How well do first-principles methods describe cubic NpPd3?

Lattice constant a: calculated: DFT-PBEsol 4.076 Å | lab: 4.095 Å (AuCu3 type); 4.069 Å (X-ray powder diffraction)
Volume: calculated: DFT (r2SCAN) 17.56 Å³/atom; DFT-PBE 17.89 Å³/atom; DFT-PBEsol 16.93 Å³/atom; MACE-MPA-0 (machine-learned potential) 17.68 Å³/atom | lab: 17.17 Å³/atom (diffraction); 16.84 Å³/atom (diffraction)